Simulation summary

According to r2SCAN0, tetragonal ordered Ge0.2Si0.8C (#119) has a calculated smallest direct gap of 3.409 eV. According to HSE06, HfTiZn (P4/nmm) (remark: doubtful: it relaxed to a cell whose proportions differ from the given one's by over 8%) has a bulk modulus of 100 GPa. According to MEAM (force field), monoclinic Ni5V (#12) (+1% uniaxial strain along [001]) (remark: without LO-TO splitting) has a highest zone-center phonon frequency of 438 cm-1. According to LDA, InAlP2 (I-42d) (-1.5% biaxial strain in the (001) plane) has a lowest optical phonon at the zone centre (negative if imaginary) of 79.06 cm⁻¹. According to PBEsol, tetragonal Al2PdV (#123) (remark: without LO-TO splitting) has a highest zone-center phonon frequency of 365 cm-1. According to r²SCAN, tetragonal AuLa3 (#123) has a formation energy of -0.41 eV/atom. At the PBEsol level, monoclinic VAg2PO6 (#12) (-1% biaxial strain in the (010) plane) shows an energy relative to the unstrained cell of 0.888 meV/atom and a mean in-plane stress, positive in tension of -1.193 GPa. According to HSE06, vacancy-ordered double perovskite WRb2Cl6 (#225) has a calculated band gap of 0.00 eV. According to PET-MAD-S 1.6 (machine-learned potential), rhombohedral PtPdSr2 (#160) has a shear modulus (Hill average) of 12.45 GPa, a Young's modulus (Hill average) of 32.91 GPa, an elastic constant C11 of 77.39 GPa, an elastic constant C12 of 49.37 GPa, an elastic constant C13 of 11.23 GPa and an elastic constant C33 of 30.21 GPa. In experiments on unstrained NiTa2 (I4/mcm), the volume is 15.55 Å³/atom (diffraction). At the PBEsol level, CuAl2-type NiTa2 (+1.5% biaxial strain in the (001) plane) shows a volume of 15.5 Å³/atom. According to r²SCAN, rhombohedral In7P5As2 (#160) has a volume of 26.5 Å³/atom. According to PBEsol, KYSe2 (R3m) has a static dielectric constant of 12.6.